Simulation summary

formula  space group  system  experiment  theory  result
calcium titanate  Amm2, #38  -  CaTiO3 (Pnma): volume 11.18 Å³/atom (298 K, diffraction)  AM05  cell volume per atom 11.6 Å³ per atom
MgFeIrSn  F-43m, #216  -  -  WC  N(E) within ~0.2 eV of EF 1.062 states/eV per atom; average band velocity magnitude at EF 2.520 10⁵ m/s; near-EF spin polarization -67.99 %; largest atomic spin magnetic moment 0.568 Bohr magnetons
In5AlP5Sb  Pmm2, #25  -  -  B3LYP  theoretical E_gap 1.26 eV
SrCaMgPAs  Cmc2_1, #36  -  -  PET-OMAD-S+D3(BJ) (machine-learned potential)  bulk modulus 47 GPa
CoCuAl2  I4/mmm  -1% uniaxial strain along [110]  -  PET-OMAD-S (machine-learned potential)  elastic strain energy 0.337 meV per atom; applied uniaxial stress (σ > 0 for tension) -0.907 GPa
U2BiN2  I4/mmm, #139  +0.8% biaxial strain in the (001) plane  -  GGA-PBEsol  out-of-plane strain ε⊥ for the (001) orientation -0.798 %
CaRh3Ge2  P6/mmm  -3% uniaxial strain along [0001]  -  HSE  theoretical E_gap 0.00 eV
In2Ga2PSb3  P3m1  at 4 GPa  -  DFT-LDA  cell volume per atom 27.1 Å³ per atom